First-principles data

When 2H-CuAlO2 [P63/mmc] (+2.4% uniaxial strain along [11-20]) is calculated with DD-r2SCANH, the theoretical lowest direct bandgap is 4.307 eV.
We ran HSE on Ag$_4$CuCl$_5$ [No. 160] (ε$_{biax}$ = +2.4% in the (0001) plane) and found that its theoretical lowest direct bandgap is 2.111 eV, its E(ε) − E(0) is 2.456 meV per atom and its average in-plane normal stress (+ tensile, − compressive) is 0.688 GPa.
We ran HSE on LiNbRhIn [F-43m] (on the lattice of LiNbRhAl) and found that its theoretical lowest direct bandgap is 1.519 eV, its Voigt–Reuss–Hill shear modulus is 98.97 GPa, its Hill-averaged Young's modulus is 259.7 GPa, its c$_{11}$ is 318.2 GPa, its c$_{12}$ is 186.5 GPa and its c$_{44}$ is 130.1 GPa.
When zinc-blende BP is calculated with GGA-PBEsol, the theoretical lowest direct bandgap is 3.377 eV. In experiments on BP (F-43m), the smallest direct gap is 4.25 eV (film, photo- and electroreflectance).
When CaIn$_2$Te$_4$ [No. 97] (ε$_{biax}$ = -3% in the (001) plane) is calculated with GGA-PBEsol, the theoretical lowest direct bandgap is 0.784 eV.
We ran r2SCAN+rVV10 on Y3Lu3Ta2O14 [C2] (+3.6% shear strain between [010] and [001]) and found that its theoretical lowest direct bandgap is 4.055 eV.
When C$_6$Br$_6$ [No. 14] (ε$_{biax}$ = +0.75% in the (100) plane) is calculated with r2SCAN50, the theoretical lowest direct bandgap is 6.332 eV.
When La2AsN [P4/mmm] (+1.2% uniaxial strain along [110]) is calculated with HSEsol (remark: doubtful: the gap is so narrow that the bands may be crossed or inverted), the theoretical lowest direct bandgap is 0.087 eV.
We ran HSE on Hg$_3$Mg$_3$SSe$_5$ [No. 156] and found that its theoretical lowest direct bandgap is 0.840 eV.
When C$_2$H$_6$N$_4$Se$_2$ [No. 14] (ε$_{biax}$ = +1.5% in the (001) plane) is calculated with HLE17, the theoretical lowest direct bandgap is 1.399 eV.
When CsNaZnS$_2$ [No. 15] (+3% [100] uniaxial strain) is calculated with HSE, the theoretical lowest direct bandgap is 3.531 eV, the orientationally averaged effective hole mass (harmonic average) is 1.016 m_e, the E(ε) − E(0) is 1.131 meV per atom and the longitudinal stress in uniaxial tension (+) or compression (−) is 0.506 GPa.
When ordered BaHf$_{0.75}$Ti$_{0.25}$O$_3$ [No. 38] is calculated with r²SCAN, the theoretical lowest direct bandgap is 3.490 eV.